Simulation summary

Q: What does optB88-vdW give for tetragonal BaO2?
A: The electron effective mass is 0.57 mₑ.

Task: estimate the GGA-PBEsol result for BaCl2 [P-62m] (-1% uniaxial strain along [11-20]).
Answer: theoretical lowest direct band-gap energy E_dir 4.419 eV

As measured, ZnO (wurtzite, P63mc) has a formation enthalpy of -83.2 kcal/mol.
Task: estimate the MACE-MPA-0+D3(BJ) (machine-learned potential) result for ZnO [P42/mnm].
Answer: formation enthalpy -1.5 eV per atom

Q: What does mBJ give for SnSi3 [P-3m1] (-0.5% biaxial strain in the (10-10) plane)?
A: The theoretical lowest direct band-gap energy E_dir is 0.520 eV.

Measurements on NNaO2 (Imm2) find an optical gap of 3.14 eV (single crystal, 298 K, approximate, optical absorption edge).
Q: What does HSE06@PBE give for ferroelectric NNaO2?
A: The theoretical E_gap is 4.4 eV.

Task: estimate the GFN1-xTB (tight binding) result for InGaAlAs3 [P3m1].
Answer: Hill-averaged shear modulus GH 17.61 GPa, isotropic Young's modulus in the Voigt–Reuss–Hill (VRH) scheme 48.16 GPa, single-crystal elastic constant C11 92.36 GPa, single-crystal elastic constant C12 45.92 GPa, single-crystal elastic constant C13 42.67 GPa and single-crystal elastic constant C33 96.85 GPa

Experimentally, unstrained Mg2O4Ti (alloy, Fd-3m) has a highest zone-centre phonon of 728 cm⁻¹ (Raman spectroscopy).
Q: What does GGA-PBEsol give for Mg2O4Ti [Fd-3m] (on the lattice of Mg2SiO4) (remark: without LO-TO splitting)?
A: The highest Γ-point phonon frequency is 861 1/cm.

In experiments on NaNCO (R3m), the refractive index is 1.629 (powder, at 589 nm, along c, grain immersion).
Task: estimate the LDA result for NaNCO [R3m].
Answer: lowest zone-centre optic mode frequency (negative when imaginary) 132.4 1/cm, one-third of the trace of the high-frequency dielectric tensor 2.297, direction-averaged n(0) 1.516 and extraordinary minus ordinary refractive index 0.269

Q: What does LAK give for FeNi2Pt [Pmm2] (+0.75% uniaxial strain along [100])?
A: The magnetization M is 1.3 Bohr magnetons per atom.

Q: What does GGA-PBEsol give for Cu2MnN2 [P-3m1]?
A: The average DOS within approximately ±0.2 eV of the Fermi level is 0.280 states/eV per atom, the spin polarization near EF is 38.73 % and the maximum site-projected spin moment is 2.294 Bohr magnetons.

As measured, GeN2Zn (Pna21) at ambient pressure has a volume of 11.40 Å³/atom (diffraction).
Task: estimate the GGA-PBEsol result for GeN2Zn [R3m] (at 5 GPa).
Answer: V/N 11 Å3/atom

In the lab, MgS (Fm-3m) shows a volume of 17.61 Å³/atom (diffraction).
Task: estimate the r²SCAN result for MgS [P3m1].
Answer: V/N 23 Å3/atom

Q: What does MACE-MPA-0 (machine-learned potential) give for B2Be2TaV [P-6m2]?
A: The formation enthalpy is -0.6 eV per atom.

Q: What does rVV10 give for monoclinic Ag2CO3 (-1.6% uniaxial strain along [010])?
A: The theoretical lowest direct band-gap energy E_dir is 1.180 eV.

Q: What does SevenNet-l3i5 (machine-learned potential) give for ordered Sn0.25Ge0.125Si0.625 [Pm] (+4.5% biaxial strain in the (100) plane)?
A: The V/N is 25 Å3/atom.

Q: What does LDA give for rock salt CZr [Fm-3m] (+4.5% uniaxial strain along [001])?
A: The lowest zone-centre optic mode frequency (negative when imaginary) is 321.6 1/cm.

Task: estimate the GGA-PBEsol result for MoO6Te [P4/mbm].
Answer: V/N 13 Å3/atom

Task: estimate the r2SCAN+rVV10 result for MgO4Sn2Zn [Imm2] (at 3 GPa).
Answer: a 5.405 Å, lattice constant b 5.511 Å, unit cell dimension c 8.177 Å, ρ_calc 5.333 g/cm3, mean distance to the closest neighbouring atom 2.036 Å and mean distance between the magnesium site and the 4 closest atoms 1.984 Å

Q: What does GGA-PBEsol give for ordered AlSe0.5S0.5 [Pmn21]?
A: The bulk elastic modulus is 32 GPa.

Q: What does EAM (force field) give for Fe3Pt6Ni2Ag [C2/m] (+2.4% biaxial strain in the (010) plane)?
A: The V/N is 14 Å3/atom.

Task: estimate the GGA-PBE result for Cd2MgTe4Zn [Cm].
Answer: V/N 34 Å3/atom

Task: estimate the GGA-PBEsol result for GeSiO4 [P-421m] (+1% biaxial strain in the (001) plane).
Answer: V/N 9 Å3/atom

Task: estimate the EAM (force field) result for ordered W0.5Mo0.5 [Cmmm] (+2.4% biaxial strain in the (100) plane).
Answer: strain energy per atom 29.69 meV/atom and average in-plane stress (tensile positive) 12.11 GPa

Q: What does GGA-PBEsol give for Cs2HgTiF6 [Fm-3m] (at 3 GPa)?
A: The a is 9.218 Å, the ρ_calc is 5.328 g/cm3, the mean distance to the closest neighbouring atom is 2.238 Å and the mean distance between the titanium site and the 6 closest atoms is 1.865 Å.

Q: What does BLYP give for GeSiTi [C2/c]?
A: The V/N is 16 Å3/atom.

Q: What does r²SCAN give for a 2D form of NbS2?
A: The work function is 6.2 eV.

Q: What does GGA-PBE give for Fe3P4Pt3Sc [Amm2] (no spin)?
A: The average DOS within approximately ±0.4 eV of the Fermi level is 0.583 states/eV per atom and the energy relative to the ferromagnetically initialized state is 11.16 meV per Fe atom.

Task: estimate the GGA-PBE result for PtIr2CoSi4 [Pm] (remark: doubtful: it includes the strain energy of another functional's geometry).
Answer: formation enthalpy -0.6 eV per atom

Measurements on CoF4Li (P21/c) find a = 5.447, c = 5.54 Å (Guinier X-ray powder diffraction, on the paper's own axes).
Task: estimate the GGA-PBE result for CoF4Li [P21/c] (spins alternating (001) planes).
Answer: a 5.515 Å, lattice constant b 4.739 Å, unit cell dimension c 5.653 Å, ρ_calc 3.515 g/cm3 and mean distance to the closest neighbouring atom 1.925 Å

Task: estimate the GGA-PBEsol result for La2O7Si2 [P21/m].
Answer: bulk elastic modulus 99 GPa

Task: estimate the GGA-PBEsol result for GeO4Ti [Cmmm] (remark: doubtful).
Answer: static dielectric constant 65

Task: estimate the revTPSS result for BiO4Sb [P-4m2].
Answer: average DOS within approximately ±0.2 eV of the Fermi level 0.245 states/eV per atom